compound, symmetry, case, theory, volume per atom [Å³/atom], observed
BiNbO4, Cmmm, -, SevenNet-l3i5 (machine-learned potential), 14.6, BiNbO4 (P-1): volume 13.55 Å³/atom (diffraction)
Zn2SSe, P3m1, -1.5% uniaxial strain along [11-20], Stillinger-Weber (force field), 21.3, -
AuSbTe2, R-3m, -, PBE, 27.8, -
MoGe, #198, -, PET-OMat-S (machine-learned potential), 15.6, -
ordered Sn0.1Si0.4Ge0.5, #8, uniaxial strain ε = -0.75% along [010], PET-OMat-S (machine-learned potential), 23.2, -
cubic SrMoO3, Pm-3m, -, r2SCAN, 12.6, -
InGa4AlAs6, #156, -, PBE, 24.7, -
In2PI, R-3m, at 4.5 GPa, PET-OMat-S (machine-learned potential), 25.7, -
tin(IV) sulfide, #122, (001)-plane biaxial strain: +2.4%, r2SCAN, 29.5, -
ordered Cd0.875Hg0.125S, #8, (010)-plane biaxial strain: -2%, PBEsol, 24.5, -
ordered Mo0.5W0.5S2, #187, (0001)-plane biaxial strain: -2%, optB88-vdW, 17.9, -
spherocobaltite (cobalt(II) carbonate), -, -, PBE, 9.5, volume 9.37 Å³/atom (diffraction)
W3GeSi5, #42, at p = 16 GPa, PET-MAD-S 1.6 (machine-learned potential), 12.7, -
ordered Ta0.5Nb0.5P, #25, "ordering with Pmm2 symmetry, 12% of pairs unlike", PBE, 15.9, -
Ni2AuIn3, #66, at p = 5 GPa, SevenNet-l3i5 (machine-learned potential), 18.6, -
ordered Hg0.5Zn0.5S0.5Se0.5, #160, (0001)-plane biaxial strain: +2%, Stillinger-Weber (force field), 24.3, -
MgZn4Te5, R3m, -, PBEsol, 28.9, -
SrPtGe3, I4mm, -, PET-OMat-S (machine-learned potential), 21.1, -
Mg3ZnO4, Cmmm, -, PET-OMAD-S (machine-learned potential), 9.5, -
In4AlPAs4, Cm, -3% biaxial strain in the (010) plane, PET-OMAD-S (machine-learned potential), 25.5, -
ordered P2Se0.5S2.5, #8, at p = 2 GPa, PBE+D3(BJ), 17.8, -
zirconium(IV) chloride, #13, uniaxial strain ε = -3% along [010], PBE+D3(BJ), 27.1, unstrained ZrCl4 (P2/c): volume 27.82 Å³/atom (diffraction)
ordered Hf0.75Zr0.25O2, #111, (001)-plane biaxial strain: -0.75%, PET-OMAD-S (machine-learned potential), 10.8, -
Hf3CN2, #12, (001)-plane biaxial strain: -3%, PET-MAD-S 1.6 (machine-learned potential), 11.4, -
ordered CuInS1.5Se0.5, #5, -, PBE, 22.9, -
NbZr2TiO8, #115, -, PBE, 11.0, -
fluorite-type PtSn2, -, -, MACE-MPA-0 (machine-learned potential), 23.5, volume 22.19 Å³/atom (diffraction)
NbSe2F, #38, at p = 2 GPa, PBE, 26.6, -
CuAu-type NaBi, -, -, PBE, 29.1, -
matlockite-type bismuth oxide bromide, -, -, r2SCAN+D3(BJ), 20.9, volume 20.64 Å³/atom (diffraction)
KBiHf2O6, #38, -, PBE, 14.4, -
zinc blende ZnTe, -, (110)-plane biaxial strain: +1%, PET-OMat-S (machine-learned potential), 29.9, unstrained ZnTe (F-43m): volume 28.22 Å³/atom (diffraction)